| Crystal | Space group | Case | observed | Theory | Remark | Result |
|---|---|---|---|---|---|---|
| Sn$_2$Ge$_3$SiN$_8$ | Cm, monoclinic | uniaxial strain ∥ [001]: -1.2% | - | PBEsol | - | longest center-to-vertex distance in the N coordination polyhedron 2.125 Å; mean lateral strain ε$_{lat}$ 0.273 % |
| hcp Ni | P63/mmc | - | Ni (Fm-3m): band gap = 0 eV (a metal, no gap) | PBE | - | calculated VBM–CBM gap 0.0 eV |
| HfSi$_2$N$_4$ | Cc, monoclinic | at 2 GPa | - | PBEsol | - | unit-cell edge length a 6.178 Å; unit cell dimension b 9.557 Å; c-axis length 5.667 Å; density ρ 6.579 g/cm³; average nearest-neighbour interatomic distance 1.758 Å; shortest N–neighbor distance in the first coordination shell 1.666 Å |
| PdP2 | C2/c | - | - | PBEsol | - | volume per atom 16 A^3/atom |
| SnGeSi$_2$O$_8$ | Immm, orthorhombic | uniaxial strain ∥ [100]: -2% | - | LAK | - | volume per atom 9 A^3/atom |
| WNb$_2$ | P-3m1, trigonal | - | - | LDA | - | electronic density of states near the Fermi level (within about 0.2 eV) 0.837 states/eV per atom |
| Co3PdSi4 | R3 | - | - | PBE | - | volume per atom 12 A^3/atom |
| caesium silver indium chloride double perovskite | Fm-3m, cubic | uniaxial strain ∥ [111]: +1% | - | PBEsol | doubtful | static dielectric constant ε$_0$ 10 |
| Ru$_3$IrO$_8$ | C2/m, monoclinic | ε$_{biax}$ = +1.5% in the (001) plane | - | r2SCAN | - | longest center-to-vertex distance in the Ru coordination polyhedron 2.007 Å; strain perpendicular to the (001) plane -2.202 % |
| Ho$_8$CoGa$_3$ | P6$_3$mc, hexagonal | - | - | PBE | - | formation energy from the elements -0.4 eV atom⁻¹ |
| HfCl3 | P63/mcm | at 0.5 GPa | - | PBE+D3(BJ) | doubtful | electronic density of states near the Fermi level (within about 0.2 eV) 0.363 states/eV per atom |
| VMo$_2$NbO$_8$ | Pmmm, orthorhombic | - | - | LAK | doubtful | electronic density of states near the Fermi level (within about 0.4 eV) 0.597 states/eV per atom |
| TaW$_2$ | Fmmm, orthorhombic | ε$_{biax}$ = -1.2% in the (001) plane | - | EAM (force field) | - | wavenumber of the lowest-lying optical phonon at the Brillouin zone centre (negative if imaginary) 86.47 cm⁻¹ |
| ordered GaSe$_{0.25}$S$_{0.75}$ | - | two-dimensional crystal, uniaxial strain of +0.8% in the sheet plane, transverse to the shortest primitive vector | - | PBEsol | doubtful | electron affinity χ 3.9 eV |
| ordered Ge$_{0.25}$Si$_{0.75}$O$_2$ | C2/m, monoclinic | ε$_{biax}$ = +1% in the (100) plane | - | WC | - | hole effective mass m$_h$* harmonically averaged over directions 1.264 m₀ |
| Pb$_2$Ni$_2$Te$_5$ | P-3m1, trigonal | - | - | rVV10 | - | calculated VBM–CBM gap 0.0 eV |
| hexagonal lanthanum oxysulphide | - | +1.5% biaxial (0001) strain at constant perpendicular cell length | - | PBE0 | - | calculated VBM–CBM gap 4.9 eV |
| Zr9Co2As4 | P4/mbm | - | - | PBE | - | volume per atom 19 A^3/atom |
| cubic BaSnO3 | Pm-3m | - | Poisson's ratio = 0.22 (cubic, ceramic, 298 K, about 95% dense, derived from measured E and G), longitudinal speed of sound = 6373 m/s (cubic, ceramic, ultrasonic pulse-echo), transverse speed of sound = 3.82 km/s (polycrystal, 95% dense, 295 K, ultrasonic pulse-echo), Debye temperature = 522 K (cubic, ceramic, from elastic constants) | PBEsol | - | Hill-averaged Poisson ratio 0.234; polycrystalline longitudinal sound velocity 6.246 km s⁻¹; polycrystalline shear wave velocity 3.682 km s⁻¹; Debye temperature derived from elastic moduli 502.3 K |
| Cd$_5$MgS$_2$Se$_4$ | P3m1, trigonal | - | - | PET-OMat-S (machine-learned potential) | - | wavenumber of the lowest-lying optical phonon at the Brillouin zone centre (negative if imaginary) 23.75 cm⁻¹ |
| cubic SbRb$_3$ | - | - | - | r2SCAN | - | formation energy from the elements -0.5 eV atom⁻¹ |
| Cs$_3$AuSe | P6$_3$/mmc, hexagonal | - | - | r2SCAN | - | formation energy from the elements -0.7 eV atom⁻¹ |
| rutile GeO2 | P42/mnm | - | band gap = 4.68 eV (rutile, 10 K, optical absorption) | HSE06@PBE | - | calculated VBM–CBM gap 3.0 eV |
| W$_2$IrPt | Pmm2, orthorhombic | - | - | TPSS | - | calculated VBM–CBM gap 0.0 eV |
| Fe$_6$MnPt | P4/mmm, tetragonal | - | - | PET-OMat-S (machine-learned potential) | - | bulk modulus B 156 GPa |
| Ge3N4 | I-43d | -1.5% biaxial strain in the (111) plane | - | PBEsol | doubtful | hole effective mass m$_h$* harmonically averaged over directions 1.438 m₀ |
| Nb6CN2 | P-3m1 | -3% biaxial strain in the (0001) plane, other dimensions held | - | r2SCAN | - | average nearest-neighbour interatomic distance 2.146 Å; shortest N–neighbor distance in the first coordination shell 2.140 Å; longest center-to-vertex distance in the N coordination polyhedron 2.145 Å |
| CrRh$_3$ | Pm-3m, cubic | - | - | PBE | - | wavenumber of the lowest-lying optical phonon at the Brillouin zone centre (negative if imaginary) 159.1 cm⁻¹ |
| Sc2O3 | R-3c | at 4 GPa | - | PBEsol | doubtful | hole effective mass m$_h$* harmonically averaged over directions 1.318 m₀ |
| Si$_3$CGe$_2$ | P3m1, trigonal | - | - | LDA | - | volume per atom 17 A^3/atom |
| Ag$_2$InN$_2$I | I-4m2, tetragonal | ε$_{biax}$ = +0.5% in the (001) plane | - | vdW-DF-C09 | - | volume per atom 18 A^3/atom |
| ordered Ge$_{1.5}$Si$_{1.5}$N$_4$ | Pm, monoclinic | +1.6% biaxial (001) strain at constant perpendicular cell length | - | r2SCAN | - | mean in-plane stress σ$_∥$ (positive = tensile) 8.047 GPa |